Simulation summary

DFT (r2SCAN) run on rhombohedral Sn2NiCu2Ag3 (No. 160), pressure: 8 GPa finished: a-axis length = 4.404 angstrom, unit-cell parameter c = 21.85 angstrom, mass density = 10.14 g/cm^3, nearest-neighbor distance averaged over all atoms = 2.601 angstrom, smallest first-neighbour distance of copper = 2.541 angstrom, longest Cu–neighbour distance in the first coordination sphere = 3.192 angstrom
hybrid DFT (HSE06) run on tetragonal ordered MgS0.8Te0.2 (No. 82) finished: strong-absorption edge at α = 10 × 10⁴ cm⁻¹ = 4.662 eV, optical reflectivity at a wavelength of 589 nm = 13.04 %, refractive index at 589 nm = 2.131, extinction coefficient at 589 nm = 0.000, refractive index at 193 nm = 2.868, extinction coefficient at 193 nm = 1.494
HSE06+D3(BJ) run on 1T-NbSe2 (P-3m1) (remark: doubtful: it includes the strain energy of another functional's geometry) finished: E_f = -0.91 eV/atom
r2SCAN+D3(BJ) run on orthorhombic C2N2S (No. 61), (100) in-plane biaxial strain of +2% finished: average volume per atom = 17.4 Å³ per atom; vs observed: unstrained C2N2S (Pbca): volume 18.88 Å³/atom (diffraction)
DFT (LDA) run on AlB2-type CrB2, (0001) in-plane biaxial strain of -1.5% finished: net magnetization = 0.10 Bohr magnetons per atom
hybrid DFT (HSE06) run on SrLaScO4 (I4mm) (remark: doubtful) finished: hole effective mass (harmonic mean over directions) = 1.846 mₑ
DFT-PBEsol run on cubic LaAgRb2Cl6 (No. 225), (110) in-plane biaxial strain of -0.75% finished: ΔE vs. the undeformed cell = 0.348 meV per atom, average of the two in-plane principal stresses (tension taken as positive) = -0.205 GPa
PET-OMat-S (machine-learned potential) run on tetragonal GaPd5Zr (No. 123), uniaxial [001] strain of +2% finished: ΔE vs. the undeformed cell = 2.441 meV per atom, tension-positive uniaxial stress = 2.365 GPa
DFT (r2SCAN) run on tetragonal NiCo3Fe3 (No. 107), (110) in-plane biaxial strain of -1.2% finished: average volume per atom = 11.2 Å³ per atom
DFT (r2SCAN) run on TiMo4Ge3 (I4/mmm) finished: bulk modulus = 186 GPa
DSH run on tetragonal CdYAsO (No. 129) finished: computed band gap = 1.67 eV
AM05 run on tetragonal La5As4Bi (No. 139) finished: density of states N(E) averaged over approximately EF ± 0.2 eV = 0.095 states/eV per atom
DFT (r2SCAN) run on orthorhombic NaO2Cl (No. 63) finished: E_f = -0.72 eV/atom; vs observed: NaO2Cl (C2/c): formation enthalpy -307.02 kJ/mol (298 K)
HSE06+D3(BJ) run on VSb3S8 (R-3m), on the lattice of VSb3Se8 finished: computed band gap = 0.00 eV
DFT-PBEsol run on monoclinic Co7Nb2 (No. 12) finished: density of states N(E) averaged over approximately EF ± 0.2 eV = 1.489 states/eV per atom, spin polarization ratio near the Fermi energy = -45.06 %, largest local spin magnetic moment μ_spin = 0.929 μB
MACE-MPA-0 (machine-learned potential) run on monoclinic NiRu3Ge4 (No. 6) finished: lowest Γ-point phonon frequency excluding acoustic modes (imaginary reported as negative) = 97.15 cm⁻¹
DFT (r2SCAN) run on monoclinic SnCd2Se3S (No. 8), uniaxial [001] strain of +2.4% finished: average electron effective mass = 0.19 mₑ
OFR2 run on tetragonal W2Zr3 (No. 139), uniaxial [001] strain of -0.8% finished: density of states N(E) averaged over approximately EF ± 0.2 eV = 1.478 states/eV per atom, ΔE vs. the undeformed cell = 0.496 meV per atom, tension-positive uniaxial stress = -0.686 GPa
DD-r2SCANH run on AgH2OCl (Pmma), +2% biaxial strain in the (001) plane, other dimensions held finished: strong-absorption edge at α = 10 × 10⁴ cm⁻¹ = 6.353 eV, optical reflectivity at a wavelength of 589 nm = 6.439 %, refractive index at 589 nm = 1.680, extinction coefficient at 589 nm = 0.000, refractive index at 193 nm = 2.086, extinction coefficient at 193 nm = 0.171
DD-RSH-CAM run on C10H16N2S2 (P-1), at 1 GPa finished: computed min. direct gap = 4.799 eV
HSE06+D3 run on tetragonal CSe2 (No. 136) finished: average volume per atom = 35.7 Å³ per atom
PET-MAD-S 1.6 (machine-learned potential) run on gahnite (Al2ZnO4), (111) in-plane biaxial strain of +2.4% finished: average volume per atom = 9.8 Å³ per atom; vs observed: unstrained Al2ZnO4 (Fd-3m): volume 9.44 Å³/atom (diffraction)
DFT (r2SCAN) run on Ni2Ge (P-62m), +2% biaxial strain in the (0001) plane finished: density of states N(E) averaged over approximately EF ± 0.2 eV = 0.418 states/eV per atom, ΔE vs. the undeformed cell = 6.574 meV per atom, average of the two in-plane principal stresses (tension taken as positive) = 4.138 GPa
PBEsol+DMFT run on rhombohedral SnIn2MnO6 (No. 146), (10-10) in-plane biaxial strain of +3% finished: largest long-lived d-shell local moment in the paramagnetic state = 4.857 μB, instantaneous d-shell moment (maximum over sites) = 4.871 μB
PBE0 run on monoclinic NbAgO3 (No. 12) finished: computed min. direct gap = 4.326 eV, median photon energy of the optical transitions = 9.131 eV; vs observed: NbAgO3 (Pbcm): band gap 2.8 eV (polycrystal, UV-vis absorption)
DFT (r2SCAN) run on monoclinic Pb2FeMn3F12 (No. 5) finished: mass density = 5.202 g/cm^3, nearest-neighbor distance averaged over all atoms = 2.129 angstrom, a-axis length = 11.79 angstrom, b-axis length = 9.524 angstrom, unit-cell parameter c = 5.555 angstrom, β angle of the conventional unit cell = 118.0 degrees
TM run on rhombohedral Cu3SrBa2As3 (No. 155), 67% unlike-species pairs, R32 ordering finished: density of states N(E) averaged over approximately EF ± 0.4 eV = 0.298 states/eV per atom
hybrid DFT (HSE06) run on cubic RuNb3 (No. 223), uniaxial [111] strain of +1% finished: computed band gap = 0.00 eV
HSE03 run on tetragonal Al2Ag5 (No. 139), pressure: 7.5 GPa finished: average volume per atom = 15.8 Å³ per atom
GAM run on Pb6CdSnSe8 (P2/m) (remark: doubtful: it includes the strain energy of another functional's geometry) finished: E_f = -0.37 eV/atom
DFT (r2SCAN) run on Zn2GaMg (Pmma), +2% uniaxial strain along [001], other dimensions held finished: computed band gap = 0.00 eV
rev-vdW-DF2 run on orthorhombic S8O (No. 29), pressure: 8 GPa finished: average volume per atom = 17.4 Å³ per atom; vs observed: S8O (Pca21) at ambient pressure: volume 23.66 Å³/atom (diffraction)